Calculated properties

crystal & symmetry & case & functional & remark & result & experiment \\
\hline
ordered Si$_{0.5}$Ge$_{0.5}$ & #194 & - & rVV10 & doubtful: it includes the strain energy of another functional's geometry & total energy with respect to the I$\bar{4}$m2 structure 7.75 meV per atom & - \\
ZnCu2SnO4 & P4mm & - & LDA+SOC & doubtful & DOS within ~0.2 eV of E$_{F}$ 0.293 states/eV per atom & - \\
lead hafnium tin oxide Pb$_{2}$HfSnO$_{6}$ & #123 & at 2.5 gigapascals & r2SCAN meta-GGA & - & computed minimum vertical band gap 2.958 eV & - \\
zirconium chromium nitride ZrCrN$_{2}$ & #123 & biaxially strained by +1.5% in the (001) plane & DFT (PBEsol) & - & DOS within ~0.2 eV of E$_{F}$ 0.370 states/eV per atom; average v$_{F}$ 5.548 10⁵ m/s; spin polarisation near the Fermi level 23.27 %; largest local magnetic moment (spin contribution) 2.595 Bohr magnetons; strain-induced change in total energy 7.891 meV per atom; mean in-plane normal stress in the tension-positive convention 8.275 GPa & - \\
ZnGeO$_{2}$ & #62 & - & rev-vdW-DF2 & - & formation energy per atom -1.17 eV atom⁻¹ & - \\
HfSi$_{5}$N$_{8}$ & #82 & - & AM05 & doubtful & hole conductivity effective mass (directional harmonic mean) 2.012 m_0 & - \\
lithium silver fluoride Li$_{4}$AgF$_{5}$ & #12 & biaxially strained by -1.5% in the (001) plane & DFT (PBE) & - & computed minimum vertical band gap 2.849 eV & - \\
strontium zirconium tin oxide Sr$_{2}$ZrSnO$_{6}$ & #123 & - & r2SCAN meta-GGA & - & computed bandgap 3.38 eV & - \\
AlSb & I-4m2 & - & r2SCAN+D3(BJ) & - & volume 22.8 A^3/atom & AlSb (F-43m): volume 28.86 Å³/atom (diffraction) \\
NaCl-type TbAs & - & biaxially strained by -2.25% in the (001) plane & DFT (PBE) & doubtful: it includes the strain energy of another functional's geometry & strain-induced change in total energy 41.72 meV per atom & - \\
RbLiPb2Cl6 & P4/mmm & at 3 GPa & HSE06@PBE & - & computed bandgap 2.39 eV & - \\
ordered MgGe$_{0.5}$Si$_{0.5}$N$_{2}$ & #7 & at 2.5 gigapascals & SevenNet-0 (machine-learned potential) & - & volume 11.3 A^3/atom & - \\